## orthorhombic LaMg2O5Tl [Cmcm]
HSE06 results
calculated band gap: 3.16 eV

## Mg2GeSiP4 [Pc]
r²SCAN results
calculated band gap: 1.71 eV

## Ni5Al3Si2 [I4/m]
PBE results
calculated band gap: 0.00 eV

## triclinic Cs5MnO4 [P-1]
r²SCAN results
calculated band gap: 1.05 eV

## cubic Ag3HfKS4 [P-43m]
HSE06 results
calculated band gap: 2.39 eV

## orthorhombic Li2PtS2 [Immm]
r2SCAN+D4 results
calculated band gap: 1.17 eV

## TlHgF3 [Pnma]
HSE06 results
calculated band gap: 2.61 eV

## Sb2SeS2 [Pnma]
DD-RSH-CAM with spin-orbit coupling results
calculated band gap: 1.58 eV
experiment: Sb2SeS2 (alloy, Pnma): band gap = 1.42 eV (film, optical transmission)

## monoclinic BiI6Li2Y [P21/m]
r2SCAN+D4 results
calculated band gap: 1.54 eV

## monoclinic AuF4Rb2 [P21/c]
PBE results
calculated band gap: 0.72 eV

## tetragonal Ba2Br5Rb [I4/mcm]
r2SCAN+rVV10 results
calculated band gap: 4.55 eV

## trigonal Ag3KS2 [P-3m1]
HSE06 results
calculated band gap: 2.79 eV

## tetragonal Al2H11K4Na2 [P4mm]
GW (G₀W₀@r2SCAN) results
calculated band gap: 2.14 eV

## orthorhombic PbS3Sn [Cmce]
r²SCAN results
calculated band gap: 1.90 eV
experiment: PbS3Sn (orthorhombic, Pnma): band gap = 1.05 eV

## cubic cesium magnesium iodide [Pm-3m]
HSE06 results
calculated band gap: 2.10 eV
experiment: CsMgI3 (CsNiCl3 type, P63/mmc): band gap = 4.8 eV (approximate value)

## Lu3InO6 [Cmc21]
HSE06 results
calculated band gap: 3.68 eV

## monoclinic AlNa5O8Si2 [C2]
HSE06 results
calculated band gap: 5.21 eV

## hexagonal Ba2GaSi3 [P6/mmm]
r²SCAN results
calculated band gap: 0.00 eV

## orthorhombic K2PdSe2 [Immm]
HSEsol results
calculated band gap: 1.67 eV

## CsCo2F7 [P4/mbm]
r²SCAN results
calculated band gap: 0.79 eV

## monoclinic Cr5Lu7O18 [P21/c]
r2SCAN+U results
calculated band gap: 2.93 eV

## cubic potassium hexafluoroniobate [Fm-3m]
DD-r2SCANH with spin-orbit coupling results
calculated band gap: 12.64 eV

## tetragonal BaCaSn [P4/nmm]
HSE06 results
calculated band gap: 0.64 eV

## Ba2EuTaO6 [R-3]
r²SCAN results
calculated band gap: 0.82 eV